HSE06 hybrid DFT predicts that cadmium at the copper position (CdCu) in ZrCuNaS<sub>3</sub> (Cmcm) (1 in every 6 substituted) has a calculated widest gap in the density of states around E<sub>F</sub> of 1.483 eV and a calculated energy gap between occupied and unoccupied states of 0.000 eV. Measurements on undoped ZrCuNaS3 (Cmcm) find a band gap of 1.4 eV (powder, diffuse reflectance).

HSE06 hybrid DFT predicts that indium at the manganese position (InMn) in MnSr<sub>2</sub>S<sub>2</sub>F<sub>2</sub> (P-4m2) (1 in every 4 substituted) (remark: doubtful: the moment doesn't fit the electron count, so bands are partly filled on this k-mesh) has a calculated widest gap in the density of states around E<sub>F</sub> of 1.774 eV, a calculated energy gap between occupied and unoccupied states of 0.000 eV, a total spin moment per cell of 4.5 Bohr magnetons and a largest local spin magnetic moment μ<sub>spin</sub> of 4.422 Bohr magnetons.